{"formula": "face-centered cubic Ar", "xc": "HSE06+D3", "calculated energy gap [eV]": 10.20, "experiment": "band gap = 14.16 eV (solid)"}
{"formula": "tetradymite-type Sb2SeTe2", "sg": "R-3m", "case": "+5.4% shear strain between [1-100] and [0001]", "xc": "HSE06+D3", "calculated energy gap [eV]": 0.26, "experiment": "unstrained Sb2SeTe2 (R-3m): band gap = 0.34 eV (296 K, optical transmission)"}